HgPbS$_2$ in P$\bar{4}$m2 was studied in PET-OMAD-S (machine-learned potential) (remark: without LO-TO splitting), where its highest phonon wavenumber at q = 0 (without LO–TO splitting) equals 247 cm⁻¹.
Within DD-r²SCANH, Mg$_2$SiSe$_4$ in I$\bar{4}$2m is found to have a theoretical E$_{gap}$ of 4.56 eV.
Ti in P6/mmm (+1.2% uniaxial strain along [1-100]) was studied in AM05 (remark: doubtful: the average over energy may be far from the value at the Fermi level itself, and can even change the other way), where its N(E) within ~0.2 eV of E$_F$ equals 1.007 states/eV per atom.
Within GGA-PBEsol, RbNbSe$_3$ in Cmc2$_1$ (on the lattice of RbNbS3) is found to have a N(E) within ~0.2 eV of E$_F$ of 0.233 states/eV per atom.
BaBiO2I in I4mm was studied in WC, where its V/N equals 23.7 Å3/atom. Measurements on BaBiO2I (Cmcm) find a volume of 24.69 Å³/atom (diffraction).
Within G0W0+BSE, CsHO in Cmc21 (-3% biaxial strain in the (001) plane) is found to have an E$_b$^exc of the direct-exciton ground state of 0.693 eV and a refractive index at 589 nm including excitonic effects of 1.789.
SrMgO$_2$ in P3$_1$21 was studied in r²SCAN (remark: without LO-TO splitting), where its highest phonon wavenumber at q = 0 (without LO–TO splitting) equals 660 cm⁻¹.
CaS$_2$ in I4/mcm was studied in HSE12, where its theoretical E$_{gap}$ equals 2.52 eV.